Calculated properties

Calculations on tetragonal zirconium titanate (ZrTiO4) (space group P-4m2) (under 2.5 GPa) with rigid-ion Morse (force field) yield an average volume per atom of 11 A^3/atom.
With GGA-PBE, we obtain for trigonal HfTa3C2P2 (space group P3m1) an average volume per atom of 14 A^3/atom.
With GGA-PBEsol, we obtain for tetragonal silver tetrafluoroaurate (AgAuF4) (space group I4/mcm) (+1% biaxial strain parallel to (001)) an average volume per atom of 15 A^3/atom. Experiment gives unstrained AgAuF4 (I4/mcm) a volume of 15.12 Å³/atom (diffraction).
With GGA-PBEsol, we obtain for Sn3SiO8 (space group Immm) (+1.5% biaxial strain in the (001) plane) an average volume per atom of 11 A^3/atom.